DFT results

formula	space group	theory	mean atomic volume [Å³ per atom]	lab value
Fe5Co3	Cmmm, orthorhombic	DFT-r2SCAN	11.4	-
Ba2CuWO6	I4/mmm	DFT-r2SCAN	13.5	Ba2CuWO6 (I4/m): volume 13.37 Å³/atom (diffraction)
Na2AuBi	Cmcm, orthorhombic	r2SCAN+rVV10	26.1	-
Li9Co2Al3	P4/mmm	DFT-PBE	16.5	-
Ti2SnB	P-6m2, hexagonal	DFT-r2SCAN	16.4	-
Nb3N5	Pnma, orthorhombic	DFT-r2SCAN	10.0	-
tetragonal MnCuAs	-	r2SCAN+rVV10	14.8	-
YAu6Cd	P4/mmm, tetragonal	DFT-PBE	19.5	-